Calculated properties

Ba2 Ga1 N1 (Cmcm) by r2SCAN → mean atomic volume 28.5 Å³ per atom
Mg3HgS4 (I-42m) by HSE06 → mean atomic volume 23.4 Å³ per atom
Ag2BeSiSe4 (Pc) by r2SCAN → mean atomic volume 22.5 Å³ per atom
Cd1 O4 Zn3 (P3m1) by HSE06 → mean atomic volume 12.9 Å³ per atom
Au3 Ca1 Sn2 (C2/m) by r2SCAN → mean atomic volume 22.1 Å³ per atom
O6 Sn1 Ti2 (P-31m) by r2SCANh → mean atomic volume 10.7 Å³ per atom
Ca1 Co2 Si2 (I4/mmm) by r2SCAN → mean atomic volume 14.7 Å³ per atom
Mg4 Ni1 Sn1 (Immm) by r2SCAN → mean atomic volume 20.3 Å³ per atom
Ge1 In1 Te3 (P-31m) by optB86b-vdW → mean atomic volume 31.8 Å³ per atom
Cd3 Hg1 Mg8 S12 (P1) by r2SCANh → mean atomic volume 23.5 Å³ per atom
In1 Na1 Sn2 (P212121) by r2SCAN → mean atomic volume 30.0 Å³ per atom
Al7 Bi1 Ga16 In8 O48 (C2) by r2SCANh → mean atomic volume 11.2 Å³ per atom
F1 Se1 Y1 (P63/mmc) by r2SCAN → mean atomic volume 21.4 Å³ per atom [measured: F1 Se1 Y1 (Pnma): volume = 21.28 Å³/atom (diffraction)]
Fe15 Sb1 Ti16 (Fm-3m) by r2SCAN → mean atomic volume 14.0 Å³ per atom
F32 Ge7 Hf1 (I-43m), spin-unpolarized by optB86b-vdW → mean atomic volume 15.5 Å³ per atom
Hf2 Ir1 N2 (P-3m1) by r2SCAN → mean atomic volume 14.7 Å³ per atom
Ag5 Ca2 Zn5 (Pmmm) by r2SCAN → mean atomic volume 18.8 Å³ per atom
Ba7 O16 Sr1 (I-42m) by PBE0 → mean atomic volume 16.3 Å³ per atom
C1 Ta3 Zr1 (Pnma) by r2SCAN → mean atomic volume 16.2 Å³ per atom
MnGaSn (P4/nmm) by r2SCAN → mean atomic volume 18.9 Å³ per atom
Li2 O3 Si1 (Cmc21) by r2SCAN → mean atomic volume 9.8 Å³ per atom [measured: volume = 9.83 Å³/atom (298 K, diffraction)]
B1 Mo3 Zn3 (Fd-3m) by r2SCAN → mean atomic volume 13.4 Å³ per atom
Ge1 Ni8 Si7 (P-1) by r2SCAN → mean atomic volume 12.1 Å³ per atom
LiPN2 (I-42d) by HSE06+D3 → mean atomic volume 8.9 Å³ per atom [measured: volume = 9.31 Å³/atom (diffraction)]